(0 1 1) Ni4Co2Sr3P6 surface (space group Immm, orthorhombic)
functional: DFT (r2SCAN)
work function: 3.80 eV

PtMn2SrTe6 (space group Pm, monoclinic)
functional: DFT (r2SCAN)
heat of formation: -0.72 eV/atom

Ni7Mn8O24 (space group P3)
functional: hybrid DFT (HSE06)
heat of formation: -1.53 eV/atom

Ti6ThN2 (space group P21212, orthorhombic)
functional: DFT (r2SCAN)
V/N: 15.8 Å³ per atom

Cu6BiCs4SbF22 (space group P1, triclinic)
functional: r2SCAN+U
V/N: 16.6 Å³ per atom

Hf6PbSr2O16 (space group R-3, rhombohedral)
functional: hybrid DFT (HSE06)
heat of formation: -3.21 eV/atom

Sr3Ca2O5 (space group Cmmm)
functional: DFT (r2SCAN)
net magnetization: 0.00 μ_B/atom

Cr5LiSi8O24 (space group C2, monoclinic)
functional: r2SCAN+U+rVV10
remark: the magnetic order is undecided
maximum local magnetic moment: 2.50 μB
μ_0M: 0.43 T
min(E_non-FM) − E_FM: 0.0 meV per magnetic atom

Cr2SiO4 (chromous orthosilicate) (space group Fddd, orthorhombic)
functional: r2SCAN+U
V/N: 11.0 Å³ per atom
experiment: volume 10.89 Å³/atom (diffraction)

Ga5Cu3Ba (space group P21/m, monoclinic)
functional: DFT (r2SCAN)
V/N: 17.6 Å³ per atom

AlV2Ta (space group Fm-3m, cubic)
functional: DFT (r2SCAN)
calculated density: 8.32 g cm⁻³
crystal binding energy relative to isolated atoms: 5.54 eV/atom

Fe2Co4AlGe (space group P4/mmm), double counting: fixed, kelvin: 600
functional: r2SCAN+DMFT at 600 K with a fixed double counting
relative DMFT spectral weight of the magnetic ions at the poorer gap edge (taken as 0 for no gap or a gap set by a wide band): 0.00 %

CdScCeH7 (space group C2/m, monoclinic)
functional: DFT (r2SCAN)
calculated VBM–CBM gap: 0.00 eV

AgCu2P2 (space group I4/mmm, tetragonal)
functional: the learned potential PET-MAD, at its own relaxed structure and not DFT's
MLIP-relaxed volume: 15.01 Å³ per atom
formation energy from a machine learning potential at its own optimized geometries: 0.066 eV/atom
MLIP energy above competing phases (MLIP-relaxed structures): 170 meV/atom

MgSiO3 (magnesium metasilicate) (space group Pnma, orthorhombic)
functional: hybrid DFT (HSE06)
calculated direct band gap: 6.57 eV
experiment: MgSiO3 (enstatite, Pbca): band gap 8.8 eV (300 K, normal-incidence specular reflectance)

FeGeVO5 (space group C2/c, monoclinic)
functional: a test of r2SCAN+U's magnetic order (no splitting calculated)
remark: not an altermagnet
mean altermagnetic spin-splitting energy calculated with the HSE06 hybrid functional: 0.000 eV

Cs2SiH6 (space group Fm-3m)
functional: hybrid DFT (HSE06)
calculated VBM–CBM gap: 3.42 eV

NbV3Cr4Al4 (space group P-3m1), (01-13) surface
functional: DFT (r2SCAN)
surface formation energy: 2.21 J/m^2

(3 0 2) Fe2MnY3C6 surface (space group Amm2, orthorhombic)
functional: DFT (r2SCAN)
surface formation energy: 1.66 J/m^2

FeMnO3 (space group Cc, monoclinic)
functional: r2SCANh
heat of formation: -1.93 eV/atom

Pt3PaB2 (space group Cmmm, orthorhombic)
functional: DFT (r2SCAN)
shear modulus μ: 70 GPa
Young's modulus E: 190 GPa

AlScSiO5 (space group Pnnm, orthorhombic)
functional: DFT (r2SCAN)
V/N: 12.0 Å³ per atom

(1 1 0) tetragonal copper manganese arsenide surface (space group P4/nmm, tetragonal)
functional: DFT (r2SCAN)
surface formation energy: 0.72 J/m^2

FeInIrS5 (space group C2/m)
functional: r2SCAN+rVV10
heat of formation: -0.58 eV/atom